Simulation summary

When Na2GeO3 (space group Cmc21) is calculated with PBEsol, the cell parameter a is 10.88 Å, the lattice parameter b is 6.262 Å and the c-axis lattice parameter is 4.911 Å. Measurements on Na2GeO3 (Cmc21) find a = 10.845, b = 6.224, c = 4.918 Å (diffraction, on the paper's own axes). We ran PBE on the neutral Vac_Ge defect (site 6 of 9) in SnGe9 (space group Cm) (calculated in a cell of 30 atoms) and found that its mean radial displacement of the defect's first coordination shell (positive outward) is -0.339 Å and its largest displacement magnitude among host-lattice atoms is 0.421 Å. When the (100) surface of Si3C2Ge (space group I-4m2) (4.9 Å film) is calculated with PBEsol, the surface energy per unit area is 1.53 J/m². We ran HSE06@PBE on a 2D slab of orthorhombic GeS (space group Pnma) (4-layer stack) and found that its calculated band gap is 1.87 eV. When GeS (Pnma) is measured, the band gap is 1.6 eV (nanostructure, 60 layers, absorption edge). We ran PBE on the neutral F_i defect in hexagonal-diamond Ge (48-site supercell, all Δμ = 0 relative to the elemental phases) (remark: doubtful: it includes the strain energy of another functional's geometry) and found that its formation enthalpy is -2.12 eV. We ran PBEsol on beta-Si3N4 and found that its formation energy is -1.26 eV atom⁻¹. Experimentally, it has a formation enthalpy of -828 kJ/mol (powder, 298.15 K, fluorine combustion calorimetry). When a 2D slab of Al6Te2SSe3 is calculated with PBE (remark: doubtful), the EA is 3.65 eV. When the neutral Sb_In defect (site 3 of 4) in In4P3Sb (space group P3m1) (32-site supercell, all Δμ = 0 relative to the elemental phases) is calculated with PBE, the formation enthalpy is 1.63 eV.